Simulation summary

Formula & Symmetry & Case & Functional & Result & experimental value \\
\hline
LuAlB2O6 & R-3 & - & DD-RSH-CAM & calculated smallest direct gap 10.04 eV & - \\
Mg2ZnO3 & P-6m2 & - & M11 & calculated smallest direct gap 10.09 eV & - \\
Ba3HfZr2O9 & P-3m1 & - & HSE06 & calculated smallest direct gap 5.083 eV & - \\
CsHO & Cmc21 & - & MVS & calculated smallest direct gap 4.767 eV & - \\
scheelite-type barium tungstate & - & (001) biaxial strain, ε = -2% & evGW0@r2SCAN & calculated smallest direct gap 7.388 eV & - \\
SrIn2P2 & R-3m & - & LDA & calculated smallest direct gap 0.254 eV & - \\
Hg2Zn3S4Se & R3m & at the lattice parameters of Cd2Zn3S4Se & HSE06 & calculated smallest direct gap 1.347 eV & - \\
antimony tribromide & P-1 & at 4 GPa & TPSSh & calculated smallest direct gap 2.562 eV & - \\
ordered MgS0.5Se0.5 & R-3m & - & GW (G0W0 from PBE) & calculated smallest direct gap 4.072 eV & - \\
Ca4Bi6O13 & Amm2 & at 15 GPa & HSE06 & calculated smallest direct gap 2.734 eV & Ca4Bi6O13 (Amm2) at ambient pressure: band gap = 2.82 eV (powder, diffuse reflectance) \\
bismuth tantalate & C2 & - & HSE06 & calculated smallest direct gap 3.998 eV; median energy of the optical transitions 7.754 eV & BiTaO4 (P-1): band gap = 2.77 eV (powder, UV-visible diffuse reflectance) \\
Ge2SiN4 & Fd-3m & +3% (111) biaxial strain, out-of-plane dimension fixed & HSE06 & calculated smallest direct gap 2.603 eV & - \\